First-principles data

RhCo2 in P-3m1, +2% biaxial strain in the (0001) plane
functional: PBEsol
atomic volume: 12.0 Å³ per atom

ordered Mg0.5Zn0.5O in P3m1, trigonal, -1.5% [11-20] uniaxial strain
functional: MACE-MPA-0 (machine-learned potential)
atomic volume: 12.2 Å³ per atom

cubic antiperovskite Sr3SnO
functional: PBEsol
atomic volume: 26.4 Å³ per atom

trigonal barium disilicide in P-3m1, trigonal, pressurized to 4 GPa
functional: PET-OMAD-S (machine-learned potential)
atomic volume: 22.9 Å³ per atom
experiment: BaSi2 (P-3m1) at ambient pressure: volume 25.20 Å³/atom (diffraction)

ordered Ge0.875Si0.125 in Pmm2, orthorhombic
functional: PBE
atomic volume: 23.6 Å³ per atom

Cu2Cd2N in P4/mmm, at 6 GPa
functional: PBE
atomic volume: 15.0 Å³ per atom

Ag2LiScI6 in Fm-3m, at 6 GPa
functional: MACE-MPA-0 (machine-learned potential)
atomic volume: 30.7 Å³ per atom

yttrium aluminum silicide (YAl2Si2) in P-3m1, trigonal
functional: optB88-vdW
atomic volume: 20.2 Å³ per atom
experiment: volume 20.06 Å³/atom (diffraction)